DFT results

Crystal; Symmetry; System; Functional; Remark; Volume [A^3/atom]; experimental value
NiScP; No. 216; -; DFT (PBEsol); -; 15; -
SiC; No. 187; -; PET-MAD-S 1.6 (machine-learned potential); -; 9; SiC (R3m): volume = 10.36 Å³/atom (diffraction)
Mn2SiO4; No. 121; -; PET-OMat-S (machine-learned potential); not the ground state; 14; Mn2SiO4 (Pnma): volume = 11.61 Å³/atom (diffraction)
Al4NiPt2Co; No. 6; -; SevenNet-0 (machine-learned potential); -; 14; -
GaAg2; No. 189; 1.5 GPa; DFT (PBEsol); -; 16; -
In2CdSe4; No. 121; -; DFT (PBEsol); -; 28; -
C16 NiZr2; -; -; DFT (PBE); -; 18; volume = 18.47 Å³/atom (diffraction)
NiFeMn; No. 8; uniaxial strain ∥ [010]: +0.75%; SevenNet-0 (machine-learned potential); -; 11; -